LiTi₂O₄ spinel, biaxially strained by +4.5% in the (001) plane by PET-MAD-S 1.6 (machine-learned potential) => mean atomic volume 11 A^3/atom; vs lab value: unstrained LiTi2O4 (Fd-3m): volume 10.55 Å³/atom (diffraction)
MgO (magnesium oxide) by PBE => mean atomic volume 10 A^3/atom; vs lab value: volume 9.34 Å³/atom (diffraction)
GaAl₂Sb₃ in No. 156 by PBE => mean atomic volume 30 A^3/atom
Ta₂VC₃ in No. 164 by r2SCAN => mean atomic volume 10 A^3/atom
AuAlO₂ in No. 166 by MACE-MPA-0 (machine-learned potential) => mean atomic volume 11 A^3/atom
MnCo2 in P-3m1 by LDA => mean atomic volume 10 A^3/atom
CdZnS₂ in No. 115, biaxially strained by +0.5% in the (110) plane by SevenNet-l3i5 (machine-learned potential) => mean atomic volume 23 A^3/atom
PbSnTe₂ in No. 123, +1.5% strain applied along the [100] axis by PBEsol => mean atomic volume 32 A^3/atom
Al₂PAs in No. 156, biaxially strained by +2.4% in the (0001) plane by GFN1-xTB (tight binding) => mean atomic volume 22 A^3/atom
Li₂TaNbO₆ in No. 5 by PBEsol => mean atomic volume 12 A^3/atom
Fe₅CoPtNi in No. 123, +1.6% strain applied along the [010] axis by MACE-MPA-0 (machine-learned potential) => mean atomic volume 12 A^3/atom
HfSiC₂ in No. 186, biaxially strained by +0.8% in the (0001) plane by PBE => mean atomic volume 13 A^3/atom
Sn₂GeSi in No. 156, +2% strain applied along the [0001] axis by PBE => mean atomic volume 29 A^3/atom
Cd3SbAs in Cmme by PET-MAD-S 1.6 (machine-learned potential) => mean atomic volume 28 A^3/atom
CoFe2 in Fmmm, -3% biaxial strain in the (001) plane by MACE-MPA-0 (machine-learned potential) => mean atomic volume 11 A^3/atom
AgGaOS in No. 156, under 2.5 GPa by SevenNet-l3i5 (machine-learned potential) => mean atomic volume 16 A^3/atom
InAl2N3 in Cm by PBEsol => mean atomic volume 12 A^3/atom
In₂GaAlAs₄ in No. 42 by PBE => mean atomic volume 26 A^3/atom
cubic BaF2 in Fm-3m, +1.6% uniaxial strain along [111] by PET-OMat-S (machine-learned potential) => mean atomic volume 21 A^3/atom; vs lab value: unstrained BaF2 (Fm-3m): volume 19.86 Å³/atom (diffraction)
CoZnO₂ in No. 8 by MACE-MPA-0 (machine-learned potential) => mean atomic volume 12 A^3/atom
WHf2SiO8 in Pm by r2SCAN => mean atomic volume 11 A^3/atom
CuAu-ordered InGaSb₂ in No. 115 by MACE-MPA-0+D3(BJ) (machine-learned potential) => mean atomic volume 32 A^3/atom
Pb₂SbNbO₆ in No. 38, biaxially strained by +1% in the (010) plane by PBE => mean atomic volume 20 A^3/atom
CdZn₃S₂Te₂ in No. 115 by Stillinger-Weber (force field) => mean atomic volume 25 A^3/atom
NiAs2 in C2/c, +2% uniaxial strain along [001] by PBEsol => mean atomic volume 17 A^3/atom; vs lab value: unstrained NiAs2 (Pnnm): volume 16.29 Å³/atom (diffraction)
Al₃InP₄ in No. 38, Ima2 atomic arrangement by GFN1-xTB (tight binding) => mean atomic volume 23 A^3/atom
BaAl₂HfO₆ in No. 121 by SevenNet-l3i5 (machine-learned potential) => mean atomic volume 11 A^3/atom
TiTaHfAl9 in Fmm2 by PBEsol => mean atomic volume 16 A^3/atom
LiF in Fm-3m by PBE+D3 => mean atomic volume 8 A^3/atom; vs lab value: volume 8.17 Å³/atom (diffraction)
GeSi₁₅ in No. 38, biaxially strained by +0.5% in the (010) plane by Tersoff (force field) => mean atomic volume 20 A^3/atom
TlCuZrS₃ in No. 63 by PBE => mean atomic volume 22 A^3/atom
Sc₂AlP₃ in No. 187, under 5 GPa by PBEsol => mean atomic volume 17 A^3/atom